Computed values

evGW0@r2SCAN gives InAl4N2P3 (#160) (+2% biaxial strain in the (0001) plane, other dimensions held) a theoretical direct gap Eg,dir of 0.943 eV.

PET-MAD-S 1.6 (machine-learned potential) gives K2LiP (#63) an incompressibility of 19 GPa.

AK13 gives ScIn2AlN4 (#123) a directional harmonic mean hole mass ⟨1/mh*⟩⁻¹ of 0.518 m_e.

PBEsol predicts that Al2TeO6 (#162) has an effective mass of electrons of 0.31 m_e.

r2SCAN gives HfZrTaO6 (#65) a density of states within about 0.4 eV of the Fermi energy of 0.509 states/eV per atom and a relative energy vs. I4mm ordering of 7.643 meV/atom.

LDA predicts that Bi2O2Se (I4/mmm) has a volume per atom of 18.1 Å^3/atom. Experiment gives it a volume of 18.49 Å³/atom (diffraction).

SevenNet-l3i5 (machine-learned potential) gives Ba3CaAg4Se2Te2F4 (I4mm) (+1.6% biaxial strain in the (001) plane) a volume per atom of 23.8 Å^3/atom.

r2SCAN-L predicts that zincblende HgTe (-1% biaxial strain in the (110) plane) has a strain energy per atom of 1.179 meV/atom and an average in-plane normal stress (+ tensile, − compressive) of -0.561 GPa.

rVV10 predicts that CI3F3Sn (C2/m) (remark: without LO-TO splitting) has a maximum zone-center phonon frequency (no LO-TO splitting) of 1018 cm⁻¹.

HSE06 gives Mg2CuInSe4 (#1) (Cm order with 54% unlike pairs) a theoretical energy band gap of 0.75 eV.

optB88-vdW gives Ga4N2PAs (P3m1) (P3m1 order with 40% unlike pairs) a density of states within about 0.4 eV of the Fermi energy of 0.085 states/eV per atom.

LDA predicts that Cs2MnF5 (#123) (+1.5% biaxial strain in the (001) plane) (remark: not the ground state) has a magnetization M of 0.50 μ_B/atom.

rSCAN gives Nb5Ni (P4/mmm) a theoretical energy band gap of 0.00 eV.

r2SCAN predicts that Nb12MoW3 (I4/mmm) (+1% biaxial strain in the (001) plane) has a strain perpendicular to the (001) plane of -1.145 %.

SCAN predicts that Al5PSb4 (I-4) has a volume per atom of 27.3 Å^3/atom.

BLYP gives Hf4NbFe5 (#123) (spins ferromagnetic) a density of states within about 0.4 eV of the Fermi energy of 0.649 states/eV per atom, a near-EF spin polarization of 33.11 % and a highest spin moment of any atom of 0.724 μ_B.

r2SCAN+D3(BJ) predicts that naphthalene (C10H8) (remark: doubtful: two programs disagree under rVV10) has a c-axis lattice parameter of 7.978 Å. When C10H8 (P21/c) is measured, a = 8.147, b = 6.003, c = 8.293 Å (single crystal, 295 K, synchrotron single-crystal X-ray diffraction, on the paper's own axes).

rev-vdW-DF2 gives Ag2TeCl6 (#148) (-1% biaxial strain in the (11-20) plane) a strain energy per atom of 0.518 meV/atom and an average in-plane normal stress (+ tensile, − compressive) of -0.266 GPa.

HSE12s gives InGa2 (I4/mmm) (+1% biaxial strain in the (001) plane) (remark: doubtful: the k-mesh, or the interpolation on it, may be too coarse) a volume per atom of 21.6 Å^3/atom.

r2SCAN predicts that MgHf2N (#12) has a volume per atom of 17.0 Å^3/atom.

MVS gives BaCaRuInO6 (#216) (remark: not the ground state) a highest spin moment of any atom of 2.109 μ_B.

PBEsol predicts that V3NiN (#221) (remark: without LO-TO splitting) has a maximum zone-center phonon frequency (no LO-TO splitting) of 797 cm⁻¹.

PBEsol predicts that Co3Zn2Ge (#164) has a volume per atom of 11.3 Å^3/atom.

TM predicts that Co4Sn (R-3m) (remark: doubtful: it includes the strain energy of another functional's geometry) has a formation energy from the elements of 0.40 eV/atom.